First-principles data

When As$_{3}$Ga$_{3}$InN [Pm, No. 6] (biaxially strained by +3% in the (010) plane) is calculated with HSEsol, the cell volume per atom is 21.0 Å^3/atom. We ran DFT (PBEsol) on CaS [P6$_{3}$/mmc, No. 194] (uniaxially strained by -0.5% along [11$\bar{2}$0]) and found that its cell volume per atom is 22.6 Å^3/atom. Experiment gives unstrained CaS (Fm-3m) a volume of 23.03 Å³/atom (diffraction). We ran r2SCAN meta-GGA on SbInSe2 [Cm] and found that its crystal density is 5.632 g/cc, its mean nearest-neighbour distance is 2.898 angstrom, its cell parameter a is 7.090 angstrom, its cell length b is 4.093 angstrom, its c-axis lattice parameter is 8.360 angstrom and its angle between the a and c axes of the conventional cell is 106.4 deg. We ran rVV10 on PdSe$_{3}$Te$_{3}$Ti$_{2}$ [R3, No. 146] and found that its bulk modulus B is 33 GPa. We ran HISS on BrClLuScTe$_{2}$ [Pmm2, No. 25] ((001)-plane biaxial strain: +3%, cell clamped out of plane) and found that its calculated electronic band gap is 1.93 eV. When Cu$_{6}$Se$_{8}$TaV [P$\bar{4}$m2, No. 115] is calculated with DFT (PBEsol), the cell volume per atom is 21.4 Å^3/atom. We ran r2SCAN+D3(BJ) on CuKO [I4/mmm, No. 139] (biaxially strained by -3% in the (001) plane) and found that its E$_{strained}$ − E$_{unstrained}$ is 10.23 meV/atom and its average in-plane stress (σ$_{xx}$ + σ$_{yy}$)/2 (tensile > 0) is -3.028 GPa. When AlGa$_{3}$N$_{2}$Sb$_{2}$ [P3m1, No. 156] is calculated with MACE-MPA-0 (machine-learned potential) (remark: without LO-TO splitting), the maximum zone-center phonon frequency (no LO-TO splitting) is 499 cm-1.